DFT results

Within SevenNet-l3i5 (machine-learned potential), ordered Hf0.5Zr0.5Ta2Nb3N6 (No. 8) is found to have a volume of 11.0 A^3/atom.

A S_N center in a sheet of boron nitride (sublattice concentration 1/16) was studied in PBE0+D4 (remark: doubtful), where its conduction band minimum below the vacuum level equals 1.56 eV.

Within r²SCAN, In4GaAlAs6 (P1) is found to have a calculated widest band gap in the vicinity of the Fermi level of 0.565 eV and a calculated E_LUMO − E_HOMO of 0.565 eV.

As measured, Fe (bcc, Im-3m) has a vacancy formation energy of 1.54 eV (paramagnetic). Within EAM (force field), a v_Fe^× center in iron (No. 139) ((001) biaxial strain ε = -1%, 32-atom cell, relative to the pure elements) is found to have an E_form of 0.84 eV.

Within GGA-PBE, ordered Sn0.5Si0.5O2(100) surface (No. 113) (8.9 Å thin film) is found to have an E_surf of 0.89 J/m^2.

A neutral V-on-Al antisite in AlVN2H (P-6m2) (under +2% of biaxial strain in the (0001) plane (on the ordered crystal's own axes), 35-atom cell, from the pure elements) was studied in GGA-PBEsol, where its E_form equals -0.18 eV.

Within HSE06@PBE, ordered Li3LaCSe0.5S0.5 (No. 8) (remark: doubtful: the step to a band edge, which was taken from another method's bands, may not hold here) is found to have a calculated band gap E_g of 2.58 eV.

Within GGA-PBE, a film with its surfaces parallel to the (110) planes of intermetallic GaCo (approximately 12 Å thick) is found to have an electron work function of 4.82 eV.

ordered CuIn0.5Al0.5O2 (No. 166) was studied in GGA-PBE, where its electron effective mass equals 0.54 m_e.

A v_Y^× center in fergusonite yttrium niobate (No. 15) (24-atom supercell, referenced to the pure elements) was studied in optB86b-vdW (remark: doubtful: it includes the strain energy of another functional's geometry), where its E_form equals 15.24 eV.

Within r²SCAN, a Se_C center in Hf4C3N (No. 221) (sublattice concentration 1/12) is found to have a unit-cell edge length a of 4.658 angstrom, an average distance from the dopant site to its 6 nearest neighbors of 2.508 angstrom and a relative change in volume per atom of 3.609 %.

intermetallic CdIn2 (No. 12) was studied in PET-OMAD-S (machine-learned potential) (remark: doubtful: it relaxed to a cell whose proportions differ from the given one's by over 8%), where its E_form equals 0.02 eV per atom.

The (001) surface of W2MoSi6 (C2/m) (17.9 Å film) was studied in GGA-PBE, where its electron work function equals 4.02 eV.

A neutral Ga vacancy in GaAlP2 (P-4m2) (32-atom cell, from the pure elements) was studied in GGA-PBE, where its E_form equals 4.56 eV.

The (010) surface of CoNiB (cobalt nickel boride) (No. 46) (4.9 Å thin film) was studied in GGA-PBE (remark: doubtful: it includes the strain energy of another functional's geometry), where its E_surf equals 2.96 J/m^2.

Within PET-OMat-S (machine-learned potential), a neutral Sn-on-Mn antisite in AuMnSn (F-43m) (24-atom cell, from the pure elements) is found to have an E_form of 0.01 eV.

The (010) surface of WMo2 (C2/m) (6.6 Å film) was studied in r²SCAN, where its mean density of states in a window of roughly ±0.2 eV centred on E_F equals 0.898 states/eV per atom.

Within GGA-PBEsol, the (001) surface of WMo (Imma) (9.0 Å film) is found to have a calculated band gap E_g of 0.00 eV.

Within r²SCAN+rVV10, a v_Mo^× center in MoTaS4 (molybdenum tantalum sulfide) (No. 187) (24-atom supercell, referenced to the pure elements) (remark: doubtful: it includes the strain energy of another functional's geometry) is found to have an E_form of 7.06 eV.

Within GGA-PBE, intermetallic MnFe2(010) surface (No. 65) (4.0 Å thin film) (remark: doubtful) is found to have an E_surf of 2.37 J/m^2.

Ag6BiSbSe6 (R3) was studied in PET-OMAD-S+D3(BJ) (machine-learned potential), where its Hill-averaged shear modulus G_H equals 9.97 GPa, its Young's modulus (Voigt–Reuss–Hill average) equals 27.23 GPa and its maximum zone-centre phonon frequency ω_max of the modelled cell equals 218.1 1/cm.

Experiment gives BaZrO3 (Pm-3m) an optical gap of 4.76 eV (assuming an indirect gap, at an unstated temperature, from a Tauc plot of transmission, on a single crystal). BaZrO3 (I4/mcm) was studied in PBEsol0, where its calculated band gap E_g equals 5.52 eV.

Within r²SCAN, a neutral N vacancy (site 4 of 4) in GaSc5N6 (P-6m2) (36-atom cell) is found to have a mean radial shift ⟨Δr⟩ of the defect's first neighbours (negative if inward) of 0.062 angstrom and a maximum host-atom displacement of 0.122 angstrom.

ordered Na0.5Li0.5Ta0.5Nb0.5O3 (No. 146) was studied in GGA-PBEsol, where its hole conductivity effective mass (directional harmonic mean) equals 2.608 m_e, its Hill-averaged shear modulus G_H equals 70.27 GPa, its Young's modulus (Voigt–Reuss–Hill average) equals 175.7 GPa, its elastic constant C11 equals 212.3 GPa, its elastic constant C12 equals 54.94 GPa and its elastic constant C13 equals 73.35 GPa.

HfAsI (No. 156) (-1% biaxial strain in the (0001) plane, indexed on the ordered cell) was studied in HSE, where its calculated widest band gap in the vicinity of the Fermi level equals 1.837 eV and its calculated E_LUMO − E_HOMO equals 1.837 eV.

In6As2Sb3P (Cm) was studied in GGA-PBE, where its mean density of states in a window of roughly ±0.4 eV centred on E_F equals 0.386 states/eV per atom.

Within HSE03, InAl2As3 (indium aluminum arsenide) (No. 119) is found to have a calculated band gap E_g of 1.74 eV.

Within GGA-PBEsol, Ge9Si11P (No. 1) (long dopant–dopant distance) (remark: doubtful) is found to have a pair interaction energy (negative = attractive) of -0.093 eV.

VWSi4 (C2/m) was studied in PET-OMAD-S (machine-learned potential), where its Hill-averaged shear modulus G_H equals 153.6 GPa, its Young's modulus (Voigt–Reuss–Hill average) equals 364.9 GPa, its ν_H equals 0.188, its longitudinal sound speed in the polycrystalline material equals 7.343 km/s, its shear sound speed (polycrystalline) equals 4.551 km/s and its Debye temperature from elastic constants equals 636.0 K.

intermetallic MnFe2Ni3(110) surface (No. 47) (8.1 Å thin film) was studied in GGA-PBEsol, where its electron spin polarization in an energy window around E_F equals -33.11 % and its maximum site-projected spin moment equals 3.551 μ_B.

Within PBE+D3(BJ), a sheet of alpha-SnO (P4/nmm) (2 layers) is found to have an energy of cleavage of 0.57 J/m^2.

ordered Ti2Sn0.5Ge0.5O6 (No. 21) was studied in r²SCAN (remark: doubtful), where its hole conductivity effective mass (directional harmonic mean) equals 2.829 m_e.